Simulation summary

| compound | space group | method | remark | average volume per atom [Å³/atom] | expt. |
|---|---|---|---|---|---|
| AgCa2N | Cmcm, orthorhombic | PET-MAD-S 1.6 (machine-learned potential) | - | 20.4 | - |
| CoRh2Ir8 | C2/m, monoclinic | PET-OMat-S (machine-learned potential) | - | 14.1 | - |
| Ga2GeO5 | Pnnm, orthorhombic | MACE-MPA-0 (machine-learned potential) | - | 12.8 | - |
| LaPt | Fm-3m | r2SCAN | - | 27.0 | - |
| TaTe2 | R3m, rhombohedral | rVV10 | - | 28.2 | TaTe2 (C2/m): volume 26.32 Å³/atom (diffraction) |
| Ni2Sc3Mg | P4/mmm, tetragonal | r2SCAN | - | 18.3 | - |
| GaAu3Sr2 | Pmm2, orthorhombic | r2SCAN | - | 25.2 | - |
| MoTa2 | P4/mmm, tetragonal | MACE-MPA-0 (machine-learned potential) | - | 17.4 | - |
| Zn3STe2 | Imm2, orthorhombic | PBEsol | - | 24.7 | - |
| CuZnPt7 | P312, trigonal | PET-OMAD-S (machine-learned potential) | - | 14.5 | - |
| Ga4PdNiCo4Ir2Mn4 | I-42m, tetragonal | r2SCAN | - | 12.7 | - |
| ZnPS3 | R-3, rhombohedral | SevenNet-l3i5+D3(BJ) (machine-learned potential) | - | 18.9 | - |
| Cd3PbS4 | Cm, monoclinic | HSE06 | - | 26.5 | - |
| InYS3 | Cm, monoclinic | HSE06+D3 | - | 25.5 | - |
| HT-TiPtGe | Pnma | PBEsol | - | 15.3 | - |
| NiZnMg2F8 | P-1, triclinic | r2SCAN | - | 11.0 | - |
| ordered AlAs0.125P0.375Sb0.5 | R-3m, rhombohedral | r2SCAN | - | 19.8 | - |
| BaPbF6 | R-3 | PBEsol | - | 15.0 | BaPbF6 (R-3m): volume 15.08 Å³/atom (diffraction) |
| YInSe3 | P21/m | PBEsol | - | 29.3 | - |
| ordered Mo0.5W1.5Ru5Cu | Imm2, orthorhombic | PBEsol | - | 13.6 | - |
| WMoSSe3 | P2/m | rVV10 | - | 20.7 | - |
| CoFe7 | P4/mmm, tetragonal | SevenNet-0 (machine-learned potential) | doubtful: it relaxed to a cell whose proportions differ from the given one's by over 8% | 11.4 | - |
| MgSnPb3Se5 | Cm | PBEsol | - | 26.5 | - |
| Pt4NiCo2Mn | Fmm2, orthorhombic | r2SCAN | - | 13.7 | - |
| Ni2Co4Ir | R3m, rhombohedral | r2SCAN | - | 11.4 | - |
| DyRuAsO | P4/nmm | SOGGA | - | 15.7 | volume 16.20 Å³/atom (295 K, diffraction) |
| Rb2Cs2OBr2 | I4/mmm, tetragonal | PBEsol | - | 37.9 | - |
| Sn4Au2Pd | C2/m, monoclinic | PBEsol | - | 22.6 | - |
| SnAl2Te | I-42d, tetragonal | SevenNet-0 (machine-learned potential) | - | 31.2 | - |
| Zr3Sc5Fe2Co6 | C2 | MACE-MPA-0 (machine-learned potential) | - | 15.6 | - |
| GaAgP2Se6 | C2, monoclinic | r2SCAN+D3(BJ) | - | 23.6 | GaAgP2Se6 (P-31c): volume 23.44 Å³/atom (diffraction) |
| HfGeO4 | I41/amd | PBEsol | - | 11.6 | HfGeO4 (I41/a): volume 10.34 Å³/atom (diffraction) |